Simulation summary

Q: What does DFT (r2SCAN) give for rocksalt SnAs (P = 4 GPa)?
A: The density of states N(E) averaged over approximately E_F ± 0.2 eV is 0.288 states/eV per atom and the average Fermi velocity is 15.80 10⁵ m/s.

Experimentally, H3Cu2O3Cl (R-3m) has a volume of 10.50 Å³/atom (diffraction).
Q: What does DFT (r2SCAN) give for H₃Cu₂O₃Cl (space group R3̄m)?
A: The mean atomic volume is 10 A^3/atom.

Measurements on ZrC (NaCl type, Fm-3m) find a density of 6.63 g/cm³ (theoretical density).
Q: What does DFT (r2SCAN) give for zinc-blende ZrC (space group F-43m)?
A: The crystallographic density D_x is 5.205 g/cc, the ⟨d_NN⟩ is 2.203 angstrom, the a-axis lattice constant is 5.088 angstrom and the shortest Zr–X distance (X any atom) is 2.203 angstrom.

Q: What does revPBE give for a 2D slab of HfSTe (at the lattice parameters of ReSTe)?
A: The density of states N(E) averaged over approximately E_F ± 0.2 eV is 1.233 states/eV per atom.

Task: estimate the PET-OMAD-S (machine-learned potential) result for NbW₂Ge₃Si₃ (space group I4mm) (-1% biaxial strain parallel to (100)).
Answer: mean atomic volume 14 A^3/atom

Task: estimate the DFT (PBEsol) result for MgCu₃S₂Se₂ (space group P3m1).
Answer: mean atomic volume 20 A^3/atom

Q: What does DFT (PBE) give for V3Co4NiSi4 (space group Pm) (-1.6% biaxial strain in the (001) plane)?
A: The a-axis lattice constant is 5.769 angstrom, the unit-cell parameter b is 3.510 angstrom, the c is 6.942 angstrom, the crystallographic density D_x is 6.610 g/cc, the ⟨d_NN⟩ is 2.311 angstrom and the minimum distance from V to its nearest neighbors is 2.484 angstrom.

Task: estimate the DFT (PBE) result for TaNbBi2 (space group Cm).
Answer: mean atomic volume 23 A^3/atom

Q: What does PBE0@PBE give for the cesium lutetium sulfide CsLuS₂ (space group R3̄m)?
A: The theoretical E_g (direct) is 4.474 eV.

Task: estimate the DFT (PBE) result for the magnesium zinc oxide Mg₃ZnO₄ (space group Pm3̄m).
Answer: relative energy E_rel (reference: R3m structure) -65.15 meV atom⁻¹

Q: What does DFT (PBEsol) give for a 2D slab of bismuth sulfide Bi₂S₃?
A: The ionisation energy is 6.4 eV.

Task: estimate the RPBE result for La2Pd2ZnSn (space group Pc) (-1.2% biaxial strain in the (100) plane).
Answer: density of states N(E) averaged over approximately E_F ± 0.4 eV 0.690 states/eV per atom

Q: What does EAM (force field) give for AlCu (space group Pmmn) (+1.2% biaxial strain in the (010) plane) (remark: doubtful: it relaxed to a cell whose proportions differ from the given one's by over 8%)?
A: The strain-induced change in total energy is 1.012 meV atom⁻¹ and the mean in-plane stress σ_∥ (positive = tensile) is 0.907 GPa.

Task: estimate the PBE+D3 result for the calcium strontium tin oxide CaSrSn₂O₆ (space group I4̄2m) (remark: doubtful: it includes the strain energy of another functional's geometry).
Answer: formation energy -2.2 eV atom⁻¹

Task: estimate the rSCAN result for C14 TiMn₂.
Answer: density of states N(E) averaged over approximately E_F ± 0.4 eV 1.220 states/eV per atom

Q: What does DFT (PBE) give for BaCaOS (space group R3m) (remark: doubtful: the cell is unstable against strain in DFT)?
A: The elastic constant C11 is 47.56 GPa, the elastic constant C12 is 80.79 GPa, the elastic constant C13 is 35.12 GPa, the elastic constant C33 is 107.1 GPa and the elastic constant C44 is 20.68 GPa.